Computed values

formula	space group	case	functional	remark	computed VBM–CBM gap [eV]	measured
antimony selenide	Pnma, #62	-3% uniaxial strain along [001]	PBE+D3(BJ)	-	0.64	unstrained Sb2Se3 (orthorhombic, Pnma): band gap 1.2 eV (0 K, approximate)
In2GaP3	I-4m2	-2% biaxial strain in the (001) plane	GW (G₀W₀@PBE)	-	1.56	-
Mn₃Ni₃Sn₂	Amm2, #38	+1.2% biaxial strain in the (001) plane	PBEsol	-	0.00	-
HZO	P4̄m2, #115	-0.5% uniaxial strain along [001]	B3LYP	-	6.19	-
rubidium tetrafluoroaluminate	Pmmn, #59	-	r²SCAN	-	8.25	-
NiAs-type niobium monosulfide	-	-	MS2	-	0.00	-
CuRhAl	Pmmm, #47	-	LDA	-	0.00	-
BaCaHf₂O₆	P4/mmm, #123	-	HSEsol	-	5.11	-
Ge2N2O	Cmc21	-1.5% uniaxial strain along [001]	PBE0@PBE	-	5.13	-
ZrSi3O8	P3	+1.6% uniaxial strain along [0001]	HSE06@PBE	-	6.70	-
HfNbN₂	P6̄m2, #187	+1.5% biaxial strain in the (0001) plane	TPSS	-	0.00	-
SnSi₇	P3m1, #156	-	r²SCAN	doubtful: the gap is so narrow that the bands may be crossed or inverted	0.02	-
titanium dioxide	P4₂/mnm, #136	on the lattice of SnO2	HSE06	-	2.87	unstrained TiO2 (rutile, P42/mnm): band gap 3.0 eV (bulk)
ZrNBr	-	sheet, -1% biaxial strain in its plane	r²SCAN+rVV10	-	2.35	-
GaAl₃O₆	R3, #146	+4.5% shear strain between [1-100] and [11-20]	HSE06	-	6.29	GaAl3O6 (alloy, R-3c): band gap 7.88 eV (film, XPS energy-loss onset)
AlIn2N3	P-6m2	-	r²SCAN+rVV10	-	0.00	-
SnPtS₃Se	P3m1, #156	+1.6% biaxial strain in the (0001) plane, other dimensions held	HSE06@PBE	-	1.14	-
RbNa₅S₆	Amm2, #38	+1.5% biaxial strain in the (010) plane	HSE06	-	1.91	-
delafossite copper tantalum nitride	-	+1.6% biaxial strain in the (10-10) plane	WC	-	0.39	unstrained CuTaN2 (delafossite, R-3m): band gap 1.5 eV (powder, diffuse reflectance)
TiNi₃	Pm3̄m, #221	on the lattice of FeNi3	PBEsol	-	0.00	-
Y₅Si₃H	P6₃/mcm, #193	-	PBE	-	0.00	-
Ca₂SnS₄	Ama2, #40	-	HSE06@PBE	-	3.38	Ca2SnS4 (orthorhombic): band gap 2.32 eV
WMoSe4	P-6m2	+3% biaxial strain in the (0001) plane, other dimensions held	PBE+D3(BJ)	-	0.63	Mo0.5W0.5Se2 (monolayer, P63/mmc): optical gap 1.63 eV (monolayer, 12 K, photoluminescence)
CsCu2Br3	Cmcm	-	PBEsol0	-	3.68	optical gap 3.89 eV (powder, photoluminescence excitation peak at room temperature)
Zr₃Nb₃Ga₂	Pmm2, #25	-	PBEsol	-	0.00	-
AlB2	P6/mmm	-4.5% biaxial strain in the (0001) plane, other dimensions held	PBE	-	0.00	-
KLaTi2O6	I-42m	-1% uniaxial strain along [001]	PBEsol	-	1.92	-
indium metaphosphate	Cc, #9	+0.8% biaxial strain in the (001) plane	PBE	-	4.31	unstrained InP3O9 (phase not stated): band gap 5.6 eV
CdSe₅	Pmn2₁, #31	-	LDA	-	0.35	-
SiGe₅N₈	Pm, #6	-	HSE06	-	4.13	-
cadmoselite (cadmium selenide)	-	-	PBEsol	-	0.54	band gap 1.73 eV (wurtzite)
Mg₂SnGeN₄	Pc, #7	-1% biaxial strain in the (001) plane	PBEsol	-	1.82	-